DFT results

At the r²SCAN level, Lu4Si9O3N14 (space group Cm, no. 8) shows a shear elastic modulus of 89 GPa and a Young's modulus E of 229 GPa. At the r²SCAN level, ScNi (space group Pm-3m, no. 221) shows a formation energy of -0.47 eV/atom. Measurements on it find a formation enthalpy of -89.3 kJ/mol (give or take 0.024, by direct synthesis calorimetry). According to r²SCAN+rVV10, Pb3ZrTi2O12 (space group P2/c, no. 13) has a volume per atom of 12.0 Å³ per atom. At the HSE06 level, Cs2BeAlTiO4(AsO4) (space group Pc, no. 7) shows a calculated energy gap of 5.13 eV. According to PBEsol, Zn3Ga6SnGe2As3P9 (space group Cm) has a formation energy of -0.28 eV/atom. According to r²SCAN, CoIr2Zn (space group Fm-3m, no. 225) has a net magnetization of 0.95 μ_B/atom. At the HSE06 level, wadeite-type K2TiSi3O9 shows a formation energy of -2.84 eV/atom. As measured, it has a formation enthalpy of -4395.1 kJ/mol, or -3.0368 eV/atom (wadeite, 298 K, drop-solution calorimetry). According to r²SCAN, CaNiSi (space group Pnma, no. 62) has a shear elastic modulus of 39 GPa and a Young's modulus E of 102 GPa. According to r²SCAN, Ba2Si3O8 (dibarium trisilicate) (space group P21/c, no. 14) has a volume per atom of 15.8 Å³ per atom. Experimentally, it has a volume of 15.64 Å³/atom (diffraction). At the r²SCAN+rVV10 level, Hf15N16 (space group R-3m) shows a net magnetization of 0.00 μ_B/atom. At the r²SCAN level, BeCN2 (space group P21/c) shows a net magnetization of 0.00 μ_B/atom. According to r²SCAN, interstitial He in Hf3Ge (space group I-4) (remark: in a cell of 16 atoms) has a binding energy of a single interstitial He atom of -1.97 eV and a relaxation volume of one He interstitial of 4.4 Å3.